Crystal	Space group	System	Method	Remark	Result	lab value
YSc2Al2N5	Imm2	-	GGA-PBEsol	-	mean electron mass 0.28 electron masses	-
CoPt2Ni	Pmmm	under biaxial strain of +3% in the (100) plane	DFT-LDA	-	calculated band gap 0.00 eV	-
Ta2CS	Amm2	+1.6% biaxial strain in the (001) plane	revPBE	doubtful: the average over energy may be far from the value at the Fermi level itself, and can even change the other way	density of states within about 0.4 eV of the Fermi level 0.321 states/eV per atom	-
LiNiAl2	Fm-3m	-	r²SCAN	without LO-TO splitting	top optical phonon 504 cm⁻¹	-
PtBi	Pm-3m	-	optB88-vdW	doubtful	mean Fermi velocity 9.203 10⁵ m/s	-
Hf4ZrN5	R-3m	under biaxial strain of -1.5% in the (0001) plane	GGA-PBEsol	-	lattice constant a 3.136 Å; lattice constant c 39.55 Å; density 12.94 g/cm³; mean distance to the nearest neighbour 2.228 Å; shortest distance from N to its first shell of neighbours 2.205 Å; longest distance from N to its first shell of neighbours 2.282 Å	-
Ta3SbSe10	P4mm	-	GGA-PBE	-	density of states within about 0.4 eV of the Fermi level 0.382 states/eV per atom	-
Rb2S	Fm-3m	constrained to the K2S lattice	PET-OMat-S (machine-learned potential)	-	bulk modulus 30 GPa	-
Zn2Cd3Sn3O8	P4mm	under 1 GPa	PBE+D3(BJ)	-	density of states within about 0.4 eV of the Fermi level 0.203 states/eV per atom	-
SiAs2O7	P63/m	-	GGA-PBE	-	volume 13.4 Å³ per atom	-
Ti2CN	R-3m	under biaxial strain of +1% in the (0001) plane	GGA-PBEsol	-	volume 9.7 Å³ per atom	-
AuSbSSe	R3m	at 2 GPa	GGA-PBEsol	doubtful	mean electron mass 0.20 electron masses	-
InAg3Li4S4	P-43m	-	GGA-PBEsol	-	hole mass (harmonic mean over directions) 1.260 m_e	-
hcp La	-	-	MACE-MPA-0 (machine-learned potential)	-	volume 37.4 Å³ per atom	La (Fm-3m): volume = 37.30 Å³/atom (diffraction)
Ge3C	C2/m	-	GGA-PBE	-	mean distance from the C site to its 4 nearest neighbours 1.947 Å	-
GeSiO4	P21	under biaxial strain of +0.75% in the (001) plane	GGA-PBEsol	-	mean electron mass 0.57 electron masses	-
Pt2Sb3	P63/mmc	-	PET-OMAD-S (machine-learned potential)	-	shear modulus (Hill average) 21.78 GPa; Young's modulus (Hill average) 61.48 GPa; elastic constant C11 152.4 GPa; elastic constant C12 112.1 GPa; elastic constant C13 86.29 GPa; elastic constant C33 162.5 GPa	-
HfPt3Se8	-	two-dimensional crystal, both in-plane lattice constants changed by +0.8%	GGA-PBEsol	-	electron affinity 4.67 eV	-
AlW3	R-3m	-	PET-OMAD-S (machine-learned potential)	-	volume 15.5 Å³ per atom	-
ZrPdSe4	P2/m	constrained to the ZrPdTe4 lattice	rev-vdW-DF2	-	mean distance to the nearest neighbour 2.629 Å; mean distance from the Se site to its 3 nearest neighbours 2.678 Å	-
NiCu3	R-3m	-	r²SCAN	-	density of states within about 0.2 eV of the Fermi level 0.508 states/eV per atom; mean Fermi velocity 5.587 10⁵ m/s	-
RuCo	P3m1	-	GGA-PBEsol	-	volume 11.9 Å³ per atom	-
ScAl4BN6	P3m1	constrained to the YAl4BN6 lattice	GLLB-SC	-	mean electron mass 1.74 electron masses	-
TiO2	P42/nmc	constrained to the HfO2 lattice	SevenNet-l3i5 (machine-learned potential)	without LO-TO splitting	top optical phonon 521 cm⁻¹	unstrained TiO2 (rutile, P42/mnm): highest zone-centre phonon = 826 cm⁻¹ (Raman)